## LuScTa₂O₈ in P2, monoclinic
DFT-PBE results
cell volume per atom: 12.2 Å^3/atom

## Hf2TaS3Se3 in P3m1
PBE+D3(BJ) results
cell volume per atom: 21.8 Å^3/atom

## Ta2NbMoC4 in C2/m, +1.5% biaxial strain in the (100) plane
MACE-MPA-0 (machine-learned potential) results
cell volume per atom: 11.3 Å^3/atom

## In₃Al₂N₂Sb₃ in Imm2, orthorhombic
PET-OMAD-S (machine-learned potential) results
cell volume per atom: 22.7 Å^3/atom

## body-centered cubic niobium
DFT-PBE results
cell volume per atom: 18.1 Å^3/atom
experimental value: volume 18.07 Å³/atom (diffraction)

## B1 indium antimonide
DFT-PBE results
cell volume per atom: 28.7 Å^3/atom
experimental value: InSb (F-43m): volume 34.12 Å³/atom (diffraction)

## BAl₃As₄ in Amm2, orthorhombic, Pm-type ordering
GFN1-xTB (tight binding) results
cell volume per atom: 19.5 Å^3/atom

## antiperovskite Sc₃InN
CHGNet 0.3.0 (machine-learned potential) results
cell volume per atom: 17.9 Å^3/atom
experimental value: volume 17.60 Å³/atom (diffraction)